First-principles data

Q: What does HSE06 give for monoclinic Tl2TeO3 [Cm, No. 8]?
A: The calculated E_gap is 2.68 eV.

Task: estimate the r²SCAN result for monoclinic LiAlSeS [Cc, No. 9].
Answer: conduction-band effective mass 0.42 m0

Q: What does r²SCAN give for Y2ScRuC4 [Immm]?
A: The E_form is -0.45 eV/atom.

Experimentally, K2Zn(CN)4 (Fd-3m) has a volume of 22.41 Å³/atom (diffraction).
Task: estimate the r²SCAN result for cubic K2Zn(CN)4 [Fd-3m, No. 227].
Answer: average volume per atom 22.2 Å³ per atom